Calculations on NiLi₂H₄ (I4/mmm, #139) with r²SCAN yield a volume of 7.4 Å³ per atom.
Calculations on Ba₂AsCl (C2/c, #15) with r2SCAN+rVV10 yield a volume of 35.9 Å³ per atom.
Calculations on Pb₂SeBr₂ (P-3m1, #164) with r2SCAN+rVV10 yield a volume of 32.6 Å³ per atom.
Calculations on Y₂PSe (I4₁/amd, #141) with r²SCAN yield a volume of 23.4 Å³ per atom.
Calculations on NiPa (Cmcm, #63) with GGA-PBEsol yield a volume of 17.7 Å³ per atom.
Calculations on Ag3CuI3Br (R3m) with r2SCAN+rVV10 yield a volume of 31.2 Å³ per atom.
Calculations on YCH (C2/m, #12) with r²SCAN yield a volume of 13.0 Å³ per atom.
With r²SCAN, we obtain for BaHg (Pm-3m) a volume of 36.1 Å³ per atom.
Calculations on ZrCuSiAs-type MnLaAsO with r²SCAN yield a volume of 19.2 Å³ per atom.
Calculations on WCsO₃F (Cm, #8) with PBE0 yield a volume of 16.9 Å³ per atom.
Calculations on CaGeN2 (P212121) with r²SCAN yield a volume of 13.0 Å³ per atom.
Calculations on Rh₂YB₆ (Immm, #71) with r²SCAN yield a volume of 10.0 Å³ per atom.
Calculations on ScBr₂F (Immm, #71) with r2SCAN+rVV10 yield a volume of 24.5 Å³ per atom.
Calculations on Mg₂BaN₂ (P-3m1, #164) with r²SCAN yield a volume of 15.7 Å³ per atom.
With r2SCAN+D4, we obtain for tetragonal copper(I) iodide a volume of 26.5 Å³ per atom. As measured, CuI (F-43m) has a volume of 27.74 Å³/atom (diffraction).
Calculations on D03 Mg₃La with r²SCAN yield a volume of 26.4 Å³ per atom. As measured, it has a volume of 26.16 Å³/atom (diffraction).
With r²SCAN, we obtain for Li2NiP2 (P4/mbm) a volume of 13.4 Å³ per atom.
With r²SCAN, we obtain for perovskite-type InSc₃B a volume of 20.5 Å³ per atom. When it is measured, the volume is 18.96 Å³/atom (diffraction).
Calculations on KLaF₄ (potassium lanthanum fluoride) (P4/mmm, #123) with r²SCAN yield a volume of 17.1 Å³ per atom.
With r2SCAN+rVV10, we obtain for GeH₂·NH₃·H₂O (P2₁, #4) a volume of 9.6 Å³ per atom.
With r2SCAN+D4, we obtain for SbOF (antimony(III) oxyfluoride) (P2₁2₁2₁, #19) a volume of 16.7 Å³ per atom. In the lab, SbOF (Pnma) shows a volume of 16.62 Å³/atom (diffraction).
With r2SCAN+rVV10, we obtain for ordered SrI₁.₅Br₀.₅ (P2₁, #4) a volume of 39.1 Å³ per atom.
With r²SCAN, we obtain for SnP₃ (tin triphosphide) (R-3m, #166) a volume of 21.3 Å³ per atom. Experimentally, it has a volume of 20.65 Å³/atom (diffraction).
With r2SCAN+rVV10, we obtain for LiNbO3-type magnesium metagermanate a volume of 9.4 Å³ per atom. Experiment gives MgGeO3 (C2/c) a volume of 10.88 Å³/atom (293 K, diffraction).